First-principles data

Q: What does r2SCAN+rVV10 give for the (111) L12 GaFe3 surface (8.3 Å thick layer)?
A: The magnetic moment per atom is 1.9 μ_B/atom.

Task: estimate the optB88-vdW result for a 2D form of BiFeSbTe4 in R3m (layer number N = 1).
Answer: magnetic moment per atom 0.6 μ_B/atom

Q: What does optB86b-vdW give for the (010) surface of CoFe in Cmmm (16.0 Å film)?
A: The magnetic moment per atom is 2.2 μ_B/atom.

Task: estimate the DFT (LDA) result for a (110) film of TiFeSb (about 8 Å thick, with Mn for the outermost Ti).
Answer: magnetic moment per atom 0.4 μ_B/atom

Q: What does MS2 give for a 2D form of NiClI in R3m (layer number N = 1)?
A: The magnetic moment per atom is 0.7 μ_B/atom.

Q: What does DFT-PBEsol give for FeBiO3 in R3c (remark: not the ground state)?
A: The magnetic moment per atom is 0.6 μ_B/atom.
As measured, FeBiO3 (perovskite) has a saturation moment per atom of 0.01 μB (in a saturating field, 5 K, weak ferromagnetism of canted antiferromagnet, epitaxial film, SQUID magnetometry).

Task: estimate the HSEsol result for NiWO4 in P2/c (remark: not the ground state).
Answer: magnetic moment per atom 0.3 μ_B/atom

Task: estimate the DFT-r2SCAN result for a (001)-oriented slab of MnSr2O4 (approximately 12 Å thick, with Pb on the outermost Sr sites).
Answer: magnetic moment per atom 0.4 μ_B/atom

Task: estimate the DFT-r2SCAN result for Pd4CoFe in Cm.
Answer: magnetic moment per atom 1.1 μ_B/atom

Q: What does DFT-PBE give for the (111) Co surface in Fm-3m (10.2 Å thick layer)?
A: The magnetic moment per atom is 1.7 μ_B/atom.

Task: estimate the TPSS result for Sr2CoNiO5 in P4/mmm.
Answer: magnetic moment per atom 0.4 μ_B/atom

Q: What does DFT-PBE give for the (11-20) CrLiPBr surface in P3m1 (5.3 Å thick layer)?
A: The magnetic moment per atom is 0.8 μ_B/atom.

Task: estimate the SCAN result for LiNbO3-type GaFeO3 in R3c (remark: not the ground state).
Answer: magnetic moment per atom 1.0 μ_B/atom
In the lab, GaFeO3 (orthorhombic Pc2_1n, Pna21) shows a saturation moment per atom of 0.09 μB (ceramic, 5 K, vibrating sample magnetometry).

Task: estimate the DFT-PBEsol result for TiTaO4 in I-4m2.
Answer: magnetic moment per atom 0.1 μ_B/atom

Q: What does DFT-PBEsol give for CuMnAs in P4/nmm (remark: not the ground state)?
A: The magnetic moment per atom is 1.0 μ_B/atom.

Task: estimate the DFT-HSE06 result for a 2D form of VNbTa2TeSe7.
Answer: magnetic moment per atom 0.2 μ_B/atom

Q: What does PBE+D2 give for MnMgGe in P4/nmm?
A: The magnetic moment per atom is 0.6 μ_B/atom.

Q: What does DFT (LDA) give for a 2D form of CrTiCl6?
A: The magnetic moment per atom is 0.5 μ_B/atom.

Q: What does DFT-PBE give for MnCoSr2O5 in P4/mmm?
A: The magnetic moment per atom is 0.6 μ_B/atom.

Q: What does DFT-PBEsol give for Sr2CuWO6 in I4/m?
A: The magnetic moment per atom is 0.1 μ_B/atom.

Task: estimate the WC result for the (0001) hexagonal close-packed Ni surface (12.1 Å thick layer).
Answer: magnetic moment per atom 0.6 μ_B/atom

Task: estimate the DFT-PBEsol result for a (100)-oriented slab of NiPd (slab thickness ca. 13 Å, Miller indices {111} in the underlying cubic lattice, Cu substitution at the outermost Pd positions).
Answer: magnetic moment per atom 0.4 μ_B/atom

Q: What does DFT-PBEsol give for the (11-20) MnCdTe2 surface in P-3m1 (8.1 Å thick layer)?
A: The magnetic moment per atom is 1.2 μ_B/atom.

Q: What does DFT-PBE give for Fe3W2MoGe2 in Pmmm?
A: The magnetic moment per atom is 0.8 μ_B/atom.

Task: estimate the DFT-PBE result for the (110) CrS2 surface in I-42d (7.2 Å thick layer).
Answer: magnetic moment per atom 0.7 μ_B/atom

Q: What does vdW-DF give for the (111) surface of L12 Fe3Pd in Pm-3m (6.4 Å film)?
A: The magnetic moment per atom is 2.2 μ_B/atom.

Task: estimate the DFT-PBE result for PdCo in R-3m.
Answer: magnetic moment per atom 1.1 μ_B/atom
Experimentally, PdCo (phase not stated) has a saturation moment per atom of 1.16 μB.

Task: estimate the DFT-PBEsol result for FeNi in P-6m2.
Answer: magnetic moment per atom 1.5 μ_B/atom
As measured, Fe0.5Ni0.5 (alloy, Fm-3m) has a saturation moment per atom of 1.69 μB (experimental value quoted from Swartzendruber et al.).

Task: estimate the DFT-PBE result for a (0001) film of CrSn2 (about 7 Å thick, with W for the outermost Cr).
Answer: magnetic moment per atom 0.5 μ_B/atom

Task: estimate the DFT-PBE result for a 2D form of SnVSe4 in P2/m (2-layer slab) (remark: doubtful).
Answer: magnetic moment per atom 0.2 μ_B/atom

Task: estimate the vdW-DF-C09 result for AlGaMnSe4 in R3m.
Answer: magnetic moment per atom 0.6 μ_B/atom

Task: estimate the DFT-PBEsol result for the (100) surface of Co3B in Pnma (7.6 Å film).
Answer: magnetic moment per atom 0.9 μ_B/atom